Simulation summary

Measurements on Au (Fm-3m) find a bulk modulus of 173.2 GPa (fcc, 293 K). With BLYP, we obtain for fcc Au an incompressibility of 103 GPa.
Calculations on monoclinic ZrS3 (space group #11) with PBE0 (remark: the highest polar mode's) yield a TO phonon frequency at Γ of 559 1/cm.
Measurements on In2Zn3S6 (P3m1) find a band gap of 2.8 eV (optical absorption). Calculations on trigonal In2Zn3S6 (space group #156) with revTPSS yield a calculated smallest direct band-gap energy Eg,dir of 0.13 eV.
Experiment gives K2SO4 (Pnma) a formation enthalpy of -1437.8 kJ/mol (arcanite, 298 K). Calculations on orthorhombic K2SO4 (space group #62) with DFT (PBEsol) yield an enthalpy of formation of -1.96 eV atom⁻¹.
Experiment gives PdIn (Pm-3m) a = 3.246 Å (CsCl type). Calculations on PdIn (space group Pm-3m) with DFT (PBEsol) yield a length of lattice vector a of 3.247 Å.
Experiment gives MgAg (Pm-3m) a volume of 18.16 Å³/atom (diffraction). Calculations on B2 MgAg (space group Pm-3m) with vdW-DF-cx yield a mean atomic volume of 17.9 Å3/atom.
With BEEF-vdW, Reuss's bound, as under hydrostatic pressure, we obtain for hexagonal Cs2W3O12Te (space group #173) an incompressibility of 34 GPa.
Calculations on cubic PbCsCl3 with r2SCAN+D3 yield an enthalpy of formation of -1.81 eV atom⁻¹.
In experiments on FeYbO3 (Pnma), the size of the birefringence is 0.042 (orthorhombic perovskite, at 633 nm). With PBE0, we obtain for orthorhombic FeYbO3 (remark: of the electrons alone, at long wavelengths) a refractive index of 2.24 and a n_max − n_min of 0.0407.
With DFT (r2SCAN), we obtain for NaCaB5O6(OH)6·5H2O (space group P-1) a stiffness matrix element C44 of 18.3 GPa and a stiffness matrix element C66 of 13.5 GPa.
Experiment gives La2O6S (C2/c) a band gap of 5.3 eV (monoclinic). Calculations on monoclinic La2O6S (space group #15) with AM05 yield a calculated smallest direct band-gap energy Eg,dir of 4.98 eV.
Experiment gives GaAs (F-43m) a band gap of 1.42 eV (zincblende, 300 K, spectroscopic ellipsometry). With vdW-DF3-opt2, we obtain for zinc-blende GaAs a calculated energy gap of 0.19 eV.
With r2SCAN+U with independent particles and HSE06's gap, at 589 nm, we obtain for orthorhombic Ni3B2O6 (space group #58) (cell and ions relaxed in r2SCAN+U) a refractive index of 1.89 and a n_max − n_min of 0.0366.
Measurements on TiSi2 (Fddd) find a formation enthalpy of -170 kJ/mol, or -0.59 eV per atom (give or take 0.029, by high-temperature calorimetry). Calculations on C54 TiSi2 (space group #70) with vdW-DF2 yield an enthalpy of formation of -0.15 eV atom⁻¹.
Measurements on Th3N4 (R-3m) find a = 3.871, c = 27.385 Å (hR7). With DFT (PBEsol), we obtain for rhombohedral Th3N4 (space group #166) a length of lattice vector a of 3.854 Å and a cell parameter along the c axis of 26.914 Å.
Calculations on monoclinic W3Eu2O12 (space group #15) with B3LYP yield a calculated energy gap of 3.08 eV.
Measurements on YRh2 (Fd-3m) find a volume of 17.56 Å³/atom (diffraction). Calculations on YRh2 (space group Fd-3m) with DFT (r2SCAN) yield a mean atomic volume of 17.6 Å3/atom.
With DFT (LDA), we obtain for K2SiO3 (space group P21/c) a length of lattice vector a of 6.132 Å, a b-axis lattice constant of 12.492 Å, a cell parameter along the c axis of 15.403 Å and a crystallographic angle β of 107.17 deg.
When TlCl (Pm-3m) is measured, the zone-centre TO phonon is 64 cm⁻¹ (far-infrared spectroscopy). With vdW-DF3-opt2, we obtain for CsCl-type TlCl a TO phonon frequency at Γ of 58.7 1/cm.
When Ta2ZnO6 (Pbcn) is measured, the static permittivity is 38 (ceramic, at microwave frequency). Calculations on trirutile Ta2ZnO6 with r2SCAN0 yield a static k value of 35.2.
As measured, Al2SrO4 (P21) has an optical gap of 6.5 eV (onset of fundamental absorption in VUV spectra). Calculations on monoclinic Al2SrO4 (structure from r2SCAN relaxation) with G₀W₀@r2SCAN yield a calculated energy gap of 7.33 eV.
As measured, P4S3 (Pnma) has a = 10.456, b = 9.548, c = 13.625 Å (diffraction, on the paper's own axes). With BEEF-vdW, we obtain for alpha-P4S3 a length of lattice vector a of 11.376 Å, a b-axis lattice constant of 10.341 Å and a cell parameter along the c axis of 14.411 Å.
With r2SCAN+D4, we obtain for C15 Pt2Tm an enthalpy of formation of -1.19 eV atom⁻¹.
As measured, ZrSiO4 (I41/amd) has a = 6.604, c = 5.979 Å (zircon, synthetic). With r2SCAN+D4, we obtain for tetragonal ZrSiO4 (space group #141) a length of lattice vector a of 6.610 Å and a cell parameter along the c axis of 5.981 Å.